## NaReCl6 in R-3
MS-B86bl results
density of electronic states g(E) within roughly 0.2 eV on either side of the Fermi level: 0.604 states/eV per atom
degree of spin polarisation around E_F: 100 %
maximum atom-resolved spin moment: 1.631 μ_B

## ordered HgSe0.5Te0.5 in P3m1
PET-MAD-S 1.6 (machine-learned potential) results
enthalpy of formation: -0.2 eV atom⁻¹

## Ba2HfPtO6 in Fm-3m
DD-r²SCANH+SOC results
theoretical E_g^dir: 3.786 eV

## V2PdAgS4 in P-3m1
PET-MAD-S 1.6 (machine-learned potential) results
min. optical phonon freq. at Γ (imag. as negative): 34.93 cm⁻¹

## Ta2O5 in Pmmn, -3% uniaxial strain along [010]
GAM results
average volume per atom: 14 Å³/atom
experiment: unstrained Ta2O5 (Pmmm): volume 12.73 Å³/atom (diffraction)

## RbLiZrF6 in P312
DFT-HSE06 results
average volume per atom: 18 Å³/atom

## NbBiO5 in P4/n
DFT-r2SCAN results
electron band mass: 0.46 mₑ

## SrCa2S3 in P-3m1
DFT-PBEsol results
remark: without LO-TO splitting
highest optical phonon frequency at Γ: 308 cm⁻¹

## Al4CN2O in I-42m
BEEF-vdW results
average volume per atom: 11 Å³/atom

## MgF2 (magnesium fluoride) in Fd-3m
DFT-r2SCAN results
remark: without LO-TO splitting
highest optical phonon frequency at Γ: 642 cm⁻¹
experiment: MgF2 (rutile, P42/mnm): highest zone-centre phonon 511.2 cm⁻¹ (single crystal, 300 K, Raman spectroscopy)

## AgInGeSe4 in I-4, +1.5% uniaxial strain along [001]
MACE-MPA-0 (machine-learned potential) results
average volume per atom: 28 Å³/atom

## YZrP2 in R-3m
PET-MAD-S 1.6 (machine-learned potential) results
min. optical phonon freq. at Γ (imag. as negative): 125.2 cm⁻¹

## In3BAl2Sb6 in Pmm2
N12 results
enthalpy of formation: 0.1 eV atom⁻¹

## W2RuNi in P4/mmm
DFT-r2SCAN results
remark: without LO-TO splitting
highest optical phonon frequency at Γ: 242 cm⁻¹

## AsSeF in P21/m
rVV10 results
min. optical phonon freq. at Γ (imag. as negative): 59.10 cm⁻¹

## LaSnC in P4/nmm
HISS+SOC results
average volume per atom: 24 Å³/atom